Hf2 S5 Se1 Sn1, neutral Hf-site vacancy (VHf) (next to 6 S) in a sheet, 27-atom cell by hybrid DFT (HSE06) -> theoretical largest E$_g$ near the Fermi energy 1.825 eV, theoretical energy separation between the highest filled and lowest empty states 1.825 eV
melilite-type Sr$_2$MgSi$_2$O$_7$, Au substituting for Mg (AuMg), 1 in 4 by GW (G0W0 from r²SCAN) (remark: doubtful) -> theoretical largest E$_g$ near the Fermi energy 2.857 eV [experiment: undoped Sr2MgSi2O7 (P-421m): optical gap = 7.29 eV (powder, 10 K, host exciton peak in synchrotron VUV excitation spectrum)]